formula & symmetry & system & functional & cell volume per atom [Å³ per atom] & measured \\
\hline
Cd$_{3}$BeS$_{4}$ & I$\bar{4}$2m, no. 121 & - & r²SCAN+rVV10 & 22 & - \\
tetragonal CaTiO$_{3}$ perovskite & - & - & r2SCAN & 11 & volume = 11.76 Å³/atom (298 K, diffraction) \\
Sc$_{3}$B$_{4}$ & Immm, no. 71 & - & r²SCAN+rVV10 & 12 & - \\
ZnBeTe$_{2}$ & I$\bar{4}$2d, no. 122 & - & r²SCAN+rVV10 & 25 & - \\
Ho(OH)$_{2}$Br & P2$_{1}$/m, no. 11 & - & HSE06+D3 & 12 & - \\
Mg8Al8O7N8Se & P1 & - & HSE06 & 12 & - \\
Ta$_{3}$Ru$_{3}$Pt$_{2}$ & Pmmm, no. 47 & - & r2SCAN & 15 & - \\
magnetoplumbite-type SrAl$_{12}$O$_{19}$ & - & - & r2SCAN & 9 & - \\
La$_{12}$Bi$_{3}$TaO$_{28}$ & C2/m, no. 12 & - & r²SCANh & 16 & - \\
CoPdSi & Pnma & - & r2SCAN & 12 & - \\
Mo$_{8}$BC$_{7}$ & Fm$\bar{3}$m, no. 225 & non-spin-polarized & r2SCAN & 10 & - \\
SiTe & R3m, no. 160 & - & r2SCAN & 25 & - \\
Ag$_{16}$Zn$_{8}$TiSi$_{7}$O$_{32}$ & P1, no. 1 & - & r²SCANh & 13 & - \\
Cu$_{2}$ZrCl$_{6}$ & P1, no. 1 & - & r²SCAN+D4 & 23 & - \\
Cd$_{7}$ZnTe$_{8}$ & F$\bar{4}$3m, no. 216 & - & r²SCAN+rVV10 & 34 & - \\
CdSnN2 & Pna21 & - & r2SCAN & 16 & - \\
ScCo$_{2}$Ga$_{3}$ & P6/mmm, no. 191 & - & PBEsol & 14 & - \\
Sc$_{5}$N$_{4}$ & R$\bar{3}$m, no. 166 & - & r2SCAN & 13 & - \\
CaLa$_{5}$S$_{8}$ & I$\bar{4}$, no. 82 & - & r2SCAN & 24 & - \\
La2Sn2O7 & Fd-3m & - & HSE06 & 14 & - \\
La$_{4}$MgMo$_{2}$O$_{12}$ & C2/m, no. 12 & - & r²SCAN+U & 15 & - \\
fresnoite-type Rb$_{2}$V$_{3}$O$_{8}$ & - & - & r²SCAN+rVV10 & 17 & - \\
Sr$_{3}$In$_{2}$P$_{4}$ & Pnnm, no. 58 & - & r²SCAN+rVV10 & 27 & - \\
Ta3W2 & I4/mmm & - & r2SCAN & 17 & - \\
RbTiWO$_{5}$F & Ima2, no. 46 & - & r2SCAN & 15 & - \\
Si$_{2}$(CN$_{2}$)N$_{2}$ & C2, no. 5 & non-spin-polarized & r2SCAN & 13 & - \\
Co$_{14}$Cu & P4$_{2}$/mnm, no. 136 & - & r2SCAN & 11 & - \\
Mn$_{6}$Fe$_{2}$Co & P2$_{1}$/m, no. 11 & - & r2SCAN & 13 & - \\
MnTe$_{7}$S$_{8}$O$_{32}$ & P1, no. 1 & - & HSE06 & 15 & - \\
K$_{2}$Zn$_{3}$SiP$_{4}$ & Ibam, no. 72 & - & HSE06 & 22 & - \\
CsTl$_{5}$Bi$_{2}$ & Immm, no. 71 & - & r2SCAN & 37 & - \\
Ti$_{4}$NbNi$_{4}$P$_{4}$ & I4/m, no. 87 & - & r2SCAN & 13 & - \\